Simulation summary

HSE06 gives ZnMg2O3 in I4/mmm (-2.4% axial strain in the [110] direction) a calculated minimum vertical band gap of 5.213 eV.
PBEsol gives chalcopyrite copper aluminum ditelluride (under 1 GPa) a calculated minimum vertical band gap of 1.235 eV. In experiments on CuAlTe2 (I-42d) at ambient pressure, the band gap is 2.06 eV.